{"compound": "cubic BaPbO3", "space_group": "Pm-3m, #221", "method": "DFT-PBEsol", "density of electronic states g(E) within roughly 0.2 eV on either side of the Fermi level [states/eV per atom]": 0.134}
{"compound": "D023 TiAl3", "space_group": "I4/mmm", "method": "EAM (force field)", "arithmetic mean of the Voigt and Reuss shear moduli [GPa]": 22.16, "isotropic Young's modulus in the Voigt–Reuss–Hill (VRH) scheme [GPa]": 57.90, "C11 [GPa]": 71.04, "C12 [GPa]": 40.57, "C13 [GPa]": 39.18, "C33 [GPa]": 69.26, "observed": "TiAl3 (D0_22, I4/mmm): Young's modulus = 215.7 GPa; TiAl3 (tI8, I4/mmm): shear modulus = 93 GPa (polycrystal, average of single-crystal constants)"}
{"compound": "TiN", "method": "DFT (LDA)", "volume [Å³ per atom]": 9, "observed": "volume = 9.51 Å³/atom (diffraction)"}
{"compound": "KLaZr2O6", "space_group": "P4/mmm, #123", "method": "DFT (LDA)", "conduction-band effective mass [m₀]": 0.50}
{"compound": "rock-salt MgS", "space_group": "Fm-3m", "method": "PET-OMAD-S (machine-learned potential)", "compression modulus [GPa]": 71, "observed": "bulk modulus = 78.9 GPa (powder, high-pressure equation of state)"}
{"compound": "Ga3BP3Sb", "space_group": "Pmm2", "method": "DFT-r2SCAN", "computed VBM–CBM gap [eV]": 0.0}
{"compound": "TiTaCoAl3", "space_group": "Amm2, #38", "method": "DFT-r2SCAN", "a [Å]": 3.948, "b [Å]": 3.682, "cell parameter along the c axis [Å]": 12.14, "crystal density [g/cm3]": 6.938, "mean nearest-neighbour (NN) spacing [Å]": 2.633, "shortest Ta nearest-neighbour distance [Å]": 2.719}
{"compound": "Pt2Mo-type VNi2", "system": "+1% [100] uniaxial strain", "method": "MEAM (force field)", "remark": "doubtful: it relaxed to a cell whose proportions differ from the given one's by over 8%", "volume [Å³ per atom]": 12, "observed": "unstrained VNi2 (Immm): volume = 11.57 Å³/atom (diffraction)"}